| formula | space group | case | measured | theory | remark | result |
|---|---|---|---|---|---|---|
| wurtzite mercury sulfide | P6<sub>3</sub>mc, no. 186 | - | - | DFT (LDA) | - | minimum optical phonon frequency ω<sub>min</sub> at the Γ point (imaginary modes negative) 24.33 cm^-1 |
| tetragonal titanium hydride | - | - | - | DFT-PBEsol | - | N(E) within ~0.2 eV of E<sub>F</sub> 0.379 states/eV per atom; mean Fermi velocity ⟨v<sub>F</sub>⟩ 2.498 10⁵ m/s; modulus of rigidity (Hill average) 25.68 GPa; VRH Young's modulus 72.92 GPa; elastic stiffness c11 235.2 GPa; elastic stiffness c12 111.8 GPa |
| anatase hafnia | - | - | HfO2 (P21/c): shear modulus 109.2 GPa (powder, sonic resonance at room temperature); HfO2 (monoclinic, P21/c): Young's modulus 246 GPa (ceramic, 298 K) | DFT-PBEsol | - | modulus of rigidity (Hill average) 50.00 GPa; VRH Young's modulus 138.3 GPa; elastic stiffness c11 380.1 GPa; elastic stiffness c12 107.2 GPa; elastic stiffness c13 148.8 GPa |
| half-Heusler MgAuSn | - | - | a = 6.41 Å (filled zinc blende type) | DFT-PBEsol | - | D<sub>calc</sub> 8.550 g/cm^3; average nearest-neighbor distance ⟨d<sub>NN</sub>⟩ 2.778 Å; a-axis length 6.416 Å; mean distance d<sub>avg</sub> of the 4 nearest atoms from the Mg site 2.778 Å |
| NbTiMo<sub>2</sub> | Cmmm, no. 65 | - | - | DFT-PBEsol | without LO-TO splitting | maximum zone-center phonon frequency (no LO-TO splitting) 247 cm^-1 |
| rutile germania | - | - | shear modulus 150 GPa (tetragonal, isotropic average), Young's modulus 378 GPa (tetragonal, isotropic average), C11 337.2 GPa (single crystal, ultrasonics), C12 188.2 GPa (single crystal, ultrasonics), C13 187.4 GPa (single crystal, ultrasonics), C33 599.4 GPa (single crystal, ultrasonics) | PET-OMAD-S (machine-learned potential) | - | modulus of rigidity (Hill average) 130.7 GPa; VRH Young's modulus 329.1 GPa; elastic stiffness c11 286.0 GPa; elastic stiffness c12 176.5 GPa; elastic stiffness c13 164.7 GPa; elastic stiffness c33 528.9 GPa |
| HfTiNbN<sub>3</sub> | I4mm, no. 107 | - | - | MACE-MPA-0 (machine-learned potential) | - | elastic stiffness c44 74.14 GPa; Poisson's ratio ν<sub>H</sub> in the Hill approximation 0.321; polycrystalline longitudinal sound velocity 6.728 km s⁻¹; polycrystalline shear wave velocity 3.458 km s⁻¹; θ<sub>D</sub> from the mean sound velocity 520.2 K |
| Sr<sub>2</sub>ZnN<sub>2</sub> | I4/mmm, no. 139 | +2.25% biaxial strain in the (001) plane | - | GW (G0W0 from PBE) | - | calculated E<sub>gap</sub> 1.62 eV |